Formula  Space group  Case  Functional  Calculated energy band gap [eV]  measured
TaRhNi4  F-43m  +1.5% biaxial strain in the (001) plane  HSE06  0.00  -
bcc indium metal  -  -  HSE12s  0.00  In (I4/mmm): band gap = 0 eV (a metal, no gap)
magnesium selenide MgSe2  R-3m, No. 166  -  r²SCAN  0.26  -
tantalum titanium silicide TaTiSi4  C2/m, No. 12  -  r2SCAN+SOC  0.00  -
Ca2Sn3Al  Cm  -  PBEsol  0.00  -
Al6GaP6As  R3m, No. 160  -  HSE06  2.02  -
KNa2CdH5  Immm  -  r2SCAN+D4  1.42  -
scandium indium selenide ScInSe2  P63/mmc, No. 194  -  SCAN  0.39  -
mercury thallium lead chloride HgTl2PbCl4  C2/m, No. 12  -3% biaxial strain in the (100) plane, other dimensions held  GW (G₀W₀@HSE06)  2.86  -
rhombohedral tetraaluminium tricarbide  -  -1% biaxial strain in the (10-10) plane  DD-r2SCANH  2.31  unstrained Al4C3 (R-3m): band gap = 3.0 eV (approximate value)
PdAuNiSn2  P3m1  -  HISS  0.00  -
hafnium platinum boride HfPt2B2  I4/mmm, No. 139  -  HSE06  0.00  -
GePtS2Se2  Imm2, No. 44  -  HSE06  1.14  -
platinum diphosphide  Pa-3, No. 205  on the lattice of PtAs2  HSE06  0.87  -
Ca4SSe3  Cmmm, No. 65  -3.6% biaxial strain in the (001) plane  HSE06  2.77  -
tin tungsten molybdenum sulfide SnWMoS6  Cm, No. 8  +1% uniaxial strain along [010]  HSE06+D3(BJ)  0.94  -